crystal & symmetry & case & theory & remark & result & measured \\
\hline
PtTeI$_2$ & P2$_1$/m, No. 11 & - & SCAN+rVV10 & doubtful: it includes the strain energy of another functional's geometry & enthalpy of formation -0.48 eV per atom & - \\
MnIr$_3$Al$_2$ & P$\bar{3}$m1, No. 164 & - & DFT-PBEsol & - & DOS within ~0.4 eV of E$_F$ 0.350 states/eV per atom; spin polarisation in the vicinity of the Fermi level 74.82 %; maximum atom-resolved spin moment 3.409 μB & - \\
MgLa$_2$TiO$_6$ & R$\bar{3}$, No. 148 & - & DFT-HSE06 & - & lowest zone-center optical phonon frequency (negative if imaginary) -39.26 cm-1 & - \\
Ba$_4$P$_2$ClBr & P2/m, No. 10 & - & GAM & without LO-TO splitting & highest optical phonon frequency at Γ 230 cm-1 & - \\
Zr$_2$SnS$_2$Se$_4$ & P3m1, No. 156 & - & rVV10 & without LO-TO splitting & highest optical phonon frequency at Γ 303 cm-1 & - \\
ZnSnAs2 & P-4m2 & - & PET-OMat-S (machine-learned potential) & - & mean κ$_{lat}$ (T = 300 K) 15.86 W/mK; in-plane (⊥ c) lattice thermal conductivity at room temperature 16.76 W/mK; κ$_L$ along the c axis at room temperature 14.07 W/mK; average κ$_L$ at room temperature (isotopically pure) 16.31 W/mK & ZnSnAs2 (chalcopyrite, I-42d): thermal conductivity 15 W/(m K) (300 K) \\
ZrPb$_2$S$_5$Se & P3m1, No. 156 & - & r2SCAN+rVV10 & doubtful: the gap is so narrow that the bands may be inverted & conduction-band effective mass 0.49 m0 & - \\
TaCu2 & P63/mmc & - & optPBE-vdW & - & DOS within ~0.2 eV of E$_F$ 0.767 states/eV per atom & - \\
Pb$_7$S$_2$SeTe$_4$ & R3m, No. 160 & - & DFT (LDA) & - & atomic volume 29.0 Å³/atom & - \\
Cd$_2$I$_3$Cl$_3$ & C2, No. 5 & - & DFT-PBEsol & doubtful & a 12.62 Å; c 10.22 Å & - \\
SnGeSi$_2$O$_8$ & C2/m, No. 12 & - & PET-OMAD-S (machine-learned potential) & without LO-TO splitting & highest optical phonon frequency at Γ 841 cm-1 & - \\
InAl$_3$P$_4$ & Pmm2, No. 25 & - & DFT-r2SCAN & - & theoretical density 3.056 g/cm^3; mean nearest-neighbour distance 2.390 Å; a 3.942 Å; cell parameter along the b axis 7.898 Å; c 5.579 Å; mean distance between the phosphorus site and the 4 closest atoms 2.418 Å & - \\
CaCu$_2$Sn$_2$ & C2/m, No. 12 & -1.5% uniaxial strain along [001] & BLYP & - & DOS within ~0.2 eV of E$_F$ 0.435 states/eV per atom & - \\
YAg$_5$ & F$\bar{4}$3m, No. 216 & - & DFT-HSE06 & - & compression modulus 82 GPa & - \\
InB$_3$Sb$_2$As$_2$ & Amm2, No. 38 & - & vdW-DF3-opt2 & - & DOS within ~0.2 eV of E$_F$ 0.184 states/eV per atom & - \\
Pb$_5$SnS$_5$Se & P3m1, No. 156 & +1.2% biaxial strain in the (0001) plane & DFT-PBEsol & - & atomic volume 26.1 Å³/atom & - \\
TiCu$_2$Sn & P4/mmm, No. 123 & on the lattice of TiCu2Ge & DFT-PBEsol & - & DOS within ~0.2 eV of E$_F$ 0.658 states/eV per atom; average v$_F$ 3.386 10⁵ m/s; direction-averaged Drude plasma frequency 4.411 eV; ω$_p$ (basal plane) 4.624 eV; Drude ħω_p (c-axis component) 3.951 eV; direction-averaged ρλ 11.16 10⁻¹⁶ Ω m² & - \\
zinc-blende AlSb & - & +1.5% shear strain between [110] and [001] & DFT-PBEsol & without LO-TO splitting & highest optical phonon frequency at Γ 314 cm-1 & unstrained AlSb (F-43m): highest zone-centre phonon 319 cm⁻¹ (infrared reststrahlen reflectivity) \\
La2CuGe & Fm-3m & - & DFT-HSE06 & without LO-TO splitting & highest optical phonon frequency at Γ 132 cm-1 & - \\
CdZnTe$_2$ & Pmm2, No. 25 & -1% biaxial strain in the (001) plane & evGW@r2SCAN & - & theoretical minimum direct band gap 2.010 eV & - \\
Ti2NbZn & Fm-3m & - & DFT-HSE06 & doubtful: it includes the strain energy of another functional's geometry & enthalpy of formation 0.02 eV per atom & - \\
CaPdAg & Imma, No. 74 & on the lattice of CaPdCu & DFT-PBEsol & - & λ 0.112; average distance an electron travels between collisions at room temperature 27.40 nm & - \\
GeSi$_5$ & I$\bar{4}$m2, No. 119 & -1% uniaxial strain along [110] & Tersoff (force field) & - & atomic volume 20.4 Å³/atom & - \\
Cs$_4$AuHCl$_2$ & P2/m, No. 10 & +1% uniaxial strain along [010] & PET-MAD-S 1.6 (machine-learned potential) & - & energy relative to the unstrained structure 0.165 meV per atom; uniaxial stress σ (positive in tension) 0.126 GPa & - \\